Simulation summary

According to GGA-PBEsol, ordered Cd0.5Mg0.5Se0.5Te0.5 in #31 (cell parameters taken from HgMgSeTe) has a calculated smallest direct gap of 1.099 eV.
At the r²SCAN level, InAl4As4Sb in I-4m2 (at 8 GPa) shows a strong optical absorption onset E_onset at 10 μm⁻¹ of 3.000 eV, a reflectance R at λ = 589 nm of 29.31 %, a refractive index n (λ = 589 nm) of 3.360, an extinction coefficient κ (λ = 589 nm) of 0.046 and a refractive index n (λ = 193 nm) of 1.502.
At the PET-MAD-S 1.6 (machine-learned potential) level, Ba3MoO6 in #12 shows a softest optical mode frequency at q = 0 (negative if unstable) of 65.68 cm⁻¹.
Measurements on unstrained As4S3 (Pnma) find a volume of 26.28 Å³/atom (diffraction). According to SevenNet-0+D3(BJ) (machine-learned potential), dimorphite (As4S3) (+1% (001) biaxial strain) (remark: doubtful: it relaxed to a cell whose proportions differ from the given one's by over 8%) has a mean atomic volume of 24.4 Å^3/atom.
According to PET-OMat-S (machine-learned potential), Al7N5P2 in #160 has a softest optical mode frequency at q = 0 (negative if unstable) of 70.12 cm⁻¹.
Experiment gives SrMoO4 (I41/a) a volume of 14.64 Å³/atom (298 K, diffraction). According to HSE, SrMoO4 in #141 has a mean atomic volume of 16.9 Å^3/atom.
At the optB86b-vdW level, Na2FeH4 in #139 (remark: doubtful) shows a net spin moment of 0.15 μB/atom.
At the GGA-PBEsol level, Na2SnBr4 in Cmmm shows a mean atomic volume of 30.5 Å^3/atom.
At the MACE-MPA-0 (machine-learned potential) level, CoPt2Pd in P4/mmm shows a Voigt–Reuss–Hill shear modulus of 83.54 GPa, an aggregate Young's modulus Y (VRH) of 223.2 GPa, an elastic constant C11 of 372.5 GPa, an elastic constant C12 of 125.5 GPa, an elastic constant C13 of 186.0 GPa and an elastic constant C33 of 298.8 GPa.
At the HSE06+D3(BJ) level, NbSeS in #164 (P-3m1 ordering, 12% unlike pairs) shows an average DOS within approximately ±0.4 eV of the Fermi level of 0.420 states/eV per atom.
According to HSE, ScFeC2 in #38 (+1.6% (001) biaxial strain) has an average DOS within approximately ±0.2 eV of the Fermi level of 0.263 states/eV per atom, a spin polarisation in the vicinity of the Fermi level of -44.31 % and a largest atomic spin magnetic moment of 2.135 Bohr magnetons.
According to GGA-PBEsol, HfO in #189 (under uniaxial strain of -1% in the [11-20] direction) has a mean atomic volume of 12.2 Å^3/atom.